First-principles data

1. MnPt5 (No. 65), under biaxial strain of +2% in the (010) plane, other dimensions fixed: HISS magnetic moment per atom 1.1 μ_B/atom
2. 2H β-GaSe, -1.5% uniaxial deformation along [1-100]: rVV10 ΔE vs. the undeformed cell 1.441 meV/atom, stress along the uniaxial loading direction (positive for tension) -1.200 GPa
3. AgBeAs (No. 194): PET-MAD-S 1.6 (machine-learned potential) (remark: without LO-TO splitting) highest optical phonon frequency at Γ 581 cm⁻¹
4. Tl3In2P3S3 (Pmm2): rSCAN (remark: doubtful: it includes the strain energy of another functional's geometry) energy of mixing ΔE_mix (reference states: In5P3S3 and Tl5P3S3, both in space group Pmm2) 9.928 meV/atom
5. Ga2BiAs (No. 160): PBEsol second-order elastic constant C33 98.15 GPa, second-order elastic constant C44 24.07 GPa, ν_VRH 0.286, polycrystalline P-wave velocity 3.632 km/s, polycrystalline shear wave velocity 1.987 km/s, θD from the mean sound velocity 219.7 K
6. KTlO (No. 166): MACE-MPA-0+D3(BJ) (machine-learned potential) average volume per atom 23 Å^3/atom [expt.: KTlO (C2/m): volume = 23.41 Å³/atom (diffraction)]
7. La2Pd4Pt3AuAg2 (Pm): PET-MAD-S 1.6 (machine-learned potential) K0 120 GPa
8. scheelite-type LaAsO4: HSE06 formation enthalpy -2.5 eV atom⁻¹ [expt.: LaAsO4 (P21/c): formation enthalpy = -1556.9 kJ/mol (298 K)]